Computed values

AuCu3-type Pd3La; PBEsol; lattice constant a 4.151 Å [experiment: a = 4.228 Å (diffraction)]
Cu2Cs3I5 (space group Pnma, No. 62); PBE+D3; lattice constant a 10.128 Å; lattice constant b 11.601 Å; lattice constant c 14.188 Å [experiment: a = 10.147, b = 11.675, c = 14.386 Å (diffraction, on the paper's own axes)]
fluorite CeO2; BLYP; lattice constant a 5.536 Å [experiment: a = 5.41 Å (fluorite, X-ray diffraction)]
ZrSrO3 (space group Pnma, No. 62); BEEF-vdW; lattice constant a 5.893 Å; lattice constant b 8.285 Å; lattice constant c 5.846 Å [experiment: a = 5.817, b = 8.205, c = 5.796 Å (quoted experiment, on the paper's own axes)]
terbium iron garnet (Fe5Tb3O12); LAK; lattice constant a 12.498 Å [experiment: a = 12.436 Å (garnet, 298 K)]
CuP2 (space group P21/c, No. 14); HSE06; lattice constant a 5.809 Å; lattice constant b 4.814 Å; lattice constant c 7.531 Å; cell angle β 112.59 degrees [experiment: a = 5.8, b = 4.806, c = 7.526 Å (X-ray diffraction, on the paper's own axes)]
AlNb4C3 (space group P63/mmc, No. 194); r2SCAN+D3; lattice constant a 3.130 Å; lattice constant c 24.163 Å [experiment: a = 3.13, c = 24.12 Å]
Cs2In2Te6O16 (space group P-1, No. 2); RPBE; lattice constant a 5.960 Å; lattice constant b 8.439 Å; lattice constant c 11.673 Å; cell angle α 78.79 degrees; cell angle β 89.90 degrees; cell angle γ 73.54 degrees
CaI2 (space group P-3m1); RPBE; lattice constant a 4.658 Å; lattice constant c 8.647 Å [experiment: a = 4.48, c = 6.96 Å (diffraction)]
hexagonal Laves phase Al2Hf; BLYP; lattice constant a 5.296 Å; lattice constant c 8.792 Å [experiment: a = 5.244 Å (MgZn2 type (C14))]
Th3Si2 (space group P4/mbm, No. 127); RPBE; lattice constant a 7.886 Å; lattice constant c 4.187 Å [experiment: a = 7.835, c = 4.154 Å (diffraction)]
cubic Cu3N; revTPSS; lattice constant a 3.779 Å [experiment: a = 3.814 Å (anti-ReO3 type, 130 K)]
TiCl4 (space group P21/c, No. 14); LAK; lattice constant a 9.574 Å; lattice constant b 6.398 Å; lattice constant c 9.587 Å; cell angle β 102.01 degrees
ZnCaOS (space group P63mc, No. 186); HSE06; lattice constant a 3.760 Å; lattice constant c 11.416 Å [experiment: a = 3.757 Å (hexagonal)]
zinc blende AlN; r2SCAN-L; lattice constant a 4.366 Å [experiment: a = 4.38 Å (zincblende, 298 K)]
α-FeLiPO4; HSE06; lattice constant a 10.343 Å; lattice constant b 6.004 Å; lattice constant c 4.689 Å [experiment: a = 10.322, b = 6.003, c = 4.686 Å (olivine, Pnma setting, powder XRD refinement, on the paper's own axes)]